Computed values

1. CuScS2 [P3m1]: DFT (r2SCAN) calculated electronic band gap 1.09 eV [measured: band gap = 1.8 eV (optical absorption)]
2. monoclinic wolframite-type copper tungstate: r²SCAN+U calculated electronic band gap 1.96 eV [measured: CuWO4 (P-1): band gap = 2.3 eV]
3. LaCrTeO6 [P-31c]: hybrid DFT (HSE06) calculated electronic band gap 4.45 eV
4. monoclinic BaGa2As2 [P2/m, No. 10]: hybrid DFT (HSE06) calculated electronic band gap 0.50 eV
5. NiTiTeO6 [P-31c]: r²SCAN+U calculated electronic band gap 2.81 eV
6. rhombohedral ordered Hf0.2Zr0.8C [R-3m, No. 166]: DFT (r2SCAN) calculated electronic band gap 0.00 eV
7. tetragonal Ba4In2Te2S5 [P4/mbm, No. 127]: hybrid DFT (HSE06) calculated electronic band gap 2.90 eV
8. tetragonal Ag4Hg [I4/m, No. 87]: DFT (r2SCAN) calculated electronic band gap 0.00 eV
9. zincblende magnesium sulfide: HSEsol calculated electronic band gap 4.45 eV
10. trigonal Ba2Bi2Te5 [P-3m1, No. 164]: hybrid DFT (HSE06) (remark: without spin-orbit coupling) calculated electronic band gap 0.88 eV
11. orthorhombic K2TbCl5 [Pnma, No. 62]: hybrid DFT (HSE06) (remark: 4f levels left out) calculated electronic band gap 6.37 eV
12. Ba3Ge2Sb4 [P21/c]: DD-r²SCANH with spin-orbit coupling calculated electronic band gap 0.96 eV
13. ThRhSb [F-43m]: hybrid DFT (HSE06) calculated electronic band gap 1.19 eV
14. beta-lithium phosphate: an optimally tuned hybrid calculated electronic band gap 10.28 eV [measured: Li3PO4 (γ, Pnma): band gap = 8.0 eV (single crystal)]
15. orthorhombic Sr4N2Cl5 [Immm, No. 71]: vdW-DF3-opt2 calculated electronic band gap 0.22 eV
16. cubic germanium diselenide (GeSe2) [Fd-3m, No. 227]: hybrid DFT (HSE06) calculated electronic band gap 0.07 eV [measured: GeSe2 (amorphous): optical gap = 2.2 eV (optical absorption)]
17. hexagonal LiGaGe [P63mc, No. 186]: DFT (r2SCAN) calculated electronic band gap 0.00 eV
18. Y2Pt2O7 [Fd-3m]: hybrid DFT (HSE06) calculated electronic band gap 3.19 eV
19. rhombohedral ordered In1.5Ga0.5O3 [R-3, No. 148]: DD-RSH-CAM with spin-orbit coupling calculated electronic band gap 4.09 eV
20. monoclinic NaCdSbS3 [C2/c, No. 15]: r²SCAN+rVV10 calculated electronic band gap 1.71 eV
21. monoclinic HfTeSe4 [P2/m, No. 10]: hybrid DFT (HSE06) calculated electronic band gap 1.20 eV
22. hexagonal ScAlCO [P63mc, No. 186]: hybrid DFT (HSE06) calculated electronic band gap 2.21 eV
23. MgTeO3 [Pbca]: hybrid DFT (HSE06) calculated electronic band gap 4.97 eV
24. Cu2MgSiS4 [Pmn21]: hybrid DFT (HSE06) calculated electronic band gap 3.09 eV [measured: band gap = 3.2 eV (orthorhombic)]